Simulation summary

Sc₆Se₃TeO₂ (C2/m, no. 12) / TM (remark: doubtful: it includes the strain energy of another functional's geometry) / energy of mixing from Sc2SeTe and Sc2SeO in the R-3m structure 159.4 meV/atom
ZnAsS₃ (C2/m, no. 12) / DD-r²SCANH / computed band gap 3.04 eV
Ni8Ga (I4/mmm) / DFT-HSE06 / density of states within about 0.2 eV of the Fermi level 0.257 states/eV per atom / spin polarisation near the Fermi level -10.95 % / largest spin moment on one atom 0.834 μB
NbCu₃ (I4/mmm, no. 139) / optB88-vdW / density of states within about 0.2 eV of the Fermi level 0.379 states/eV per atom / mean Fermi velocity 4.011 10⁵ m/s
HgAl₂SnBr₄ (C2/m, no. 12) / DFT-PBEsol / volume 30.1 Å³/atom
Sr₆Ag₃Al₂Sn (C2, no. 5) / rMS-RPBEl (remark: doubtful: it relaxed to a cell whose proportions differ from the given one's by over 8%) / density of states within about 0.4 eV of the Fermi level 0.763 states/eV per atom
MgTiIrZn (F-43m) / DFT-PBEsol / bulk modulus 147 GPa
SrGeN₂ (I4̄2d, no. 122) / WC (remark: without LO-TO splitting) / top optical phonon 725 cm-1
MgBeZn2Te4 (P3m1) / MS1 / energy of formation -0.53 eV/atom
GaAlO₃ (Cm, no. 8) / DFT-r2SCAN / volume 13.2 Å³/atom
InGaPAs (P2221) / DFT-HSE06 / energy of formation -0.39 eV/atom
β-gallium sesquioxide (C2/m, no. 12), -2% uniaxial strain parallel to [010] / DFT-r2SCAN / longest distance from O to its first shell of neighbours 2.051 Å / mean transverse strain 0.556 %
Cd₃Zn₅S₈ (P3m1, no. 156) / DFT-HSE06 / computed smallest direct gap 2.466 eV
Mo2TiS3Se3 (R3), on the lattice of Zr2TiS3Se3 / r²SCAN+rVV10 / net moment 0.44 μB/atom
Cs₃KPt₂H₄ (P4̄m2, no. 115), using the KRb₃Pt₂H₄ cell parameters / DFT-PBEsol (remark: without LO-TO splitting) / top optical phonon 2029 cm-1
ZrSn2S4Se2 (P3m1), +3% uniaxial strain along [11-20] / optB88-vdW / energy relative to the unstrained cell 6.598 meV/atom / uniaxial stress, positive in tension 2.797 GPa
TaNi5 (Cmmm) / MS-B86bl / volume 11.5 Å³/atom
InCdBiBr₅Cl (P1, no. 1) / DFT-r2SCAN / mean electron mass 0.97 m_e
La₂AlGa (Amm2, no. 38) / DFT-r2SCAN / density of states within about 0.2 eV of the Fermi level 0.796 states/eV per atom / mean Fermi velocity 2.194 10⁵ m/s
Y2ScInN4 (Cmmm), +1.2% biaxial strain in the (001) plane / WC / computed smallest direct gap 0.716 eV
BaMoSbO6 (P312) / rMS-RPBEl / density of states within about 0.2 eV of the Fermi level 0.272 states/eV per atom
BaSrLa4Mg2O10 (I422) / r²SCAN+D3(BJ)-ATM / lowest optical phonon at the zone centre (negative if imaginary) 42.18 cm⁻¹ / mean electronic relative permittivity 4.167 / long-wavelength refractive index (mean over directions) 2.041 / birefringence (extraordinary less ordinary index) -0.096
MnP-type nickel monosilicide / DFT-HSE06 / volume 11.8 Å³/atom; vs experiment: volume 12.09 Å³/atom (diffraction)
Ca₂CdNSb (P4/mmm, no. 123) / DFT-PBEsol / energy of formation -0.76 eV/atom
Al₂SbAs (P4/mmm, no. 123) / PET-OMat-S (machine-learned potential) / lowest optical phonon at the zone centre (negative if imaginary) -78.25 cm⁻¹
Rb₄RhO₄ (C2/m, no. 12) / DFT-r2SCAN (remark: doubtful) / mean electron mass 3.80 m_e
Cl (P21/c), at 4.5 GPa / HSE06+D3 / computed band gap 4.02 eV
Pb₆SSe₃Te₂ (Pmm2, no. 25) / MS2 / hole mass (harmonic mean over directions) 0.116 m_e
Ba₂Sr₂P₂O (I4/mmm, no. 139) / mBEEF / energy of formation -1.77 eV/atom
ScIn₂N₃ (Imm2, no. 44) / DFT-PBEsol / hole mass (harmonic mean over directions) 1.079 m_e / shear modulus (Hill average) 45.88 GPa / Young's modulus (Hill average) 124.1 GPa / Poisson's ratio (Hill average) 0.352 / longitudinal speed of sound in a polycrystal 5.863 km/s
AgMgZn4 (P-6) / MACE-MPA-0 (machine-learned potential) / elastic Debye temperature 243.8 K
Ba₂AuBi (Fm3̄m, no. 225) / DFT-r2SCAN / computed band gap 0.74 eV